Calculations on trilayer nickelate La438 ((001) plane strained biaxially by +1%) with CHGNet 0.3.0 (machine-learned potential) yield an average volume per atom of 14 Å³ per atom. In experiments on unstrained La4Ni3O8 (I4/mmm), the volume is 13.72 Å³/atom (diffraction).
With GGA-PBE, we obtain for LiAgGeS3 (space group P21) (-1% biaxial strain in the (001) plane) an average volume per atom of 22 Å³ per atom.
Calculations on TaNbN2 (space group Imm2) with PET-MAD-S 1.6 (machine-learned potential) yield an average volume per atom of 11 Å³ per atom.
With PBE+D3(BJ)+U, we obtain for 2H-copper aluminum oxide (space group No. 194) an average volume per atom of 10 Å³ per atom. In the lab, it shows a volume of 9.99 Å³/atom (diffraction).
With TPSS, we obtain for Mg6Sb3As (space group R-3m) (at 1 GPa) an average volume per atom of 27 Å³ per atom.
With LDA, we obtain for Ga5Al3Sb3As5 (space group No. 156) an average volume per atom of 24 Å³ per atom.
With Stillinger-Weber (force field), we obtain for CdHg2Zn5Se8 (space group No. 6) an average volume per atom of 25 Å³ per atom.
With GGA-PBEsol, we obtain for MoCo2B4 (space group No. 71) ((010) plane strained biaxially by -3%) an average volume per atom of 8 Å³ per atom. In experiments on unstrained MoCo2B4 (Immm), the volume is 8.34 Å³/atom (diffraction).
With GFN1-xTB (tight binding), we obtain for PbSi4CGe4 (space group No. 160) an average volume per atom of 22 Å³ per atom.
Calculations on ZrGe2SiO8 (space group C2/m) with GGA-PBEsol yield an average volume per atom of 10 Å³ per atom.
Calculations on Pt4SiGe3 (space group Pm) (-1% biaxial strain in the (010) plane) with MACE-MPA-0 (machine-learned potential) yield an average volume per atom of 16 Å³ per atom.
Calculations on B2 TiRu ((110) plane strained biaxially by -0.8%) with GGA-PBEsol yield an average volume per atom of 14 Å³ per atom. Experiment gives unstrained TiRu (Pm-3m) a volume of 14.42 Å³/atom (diffraction).
With GGA-PBE, we obtain for InGaAl2N4 (space group No. 111) an average volume per atom of 12 Å³ per atom.
Calculations on LaLuAl2O6 (space group No. 155) ((0001) plane strained biaxially by -1.2%) with PET-MAD-S 1.6 (machine-learned potential) yield an average volume per atom of 10 Å³ per atom.
Calculations on tin (space group No. 65) with GGA-PBE yield an average volume per atom of 29 Å³ per atom. Experiment gives Sn (I41/amd) a volume of 27.06 Å³/atom (298 K, diffraction).
Calculations on cobalt (space group No. 225) with LDA yield an average volume per atom of 10 Å³ per atom. When it is measured, the volume is 11.13 Å³/atom (diffraction).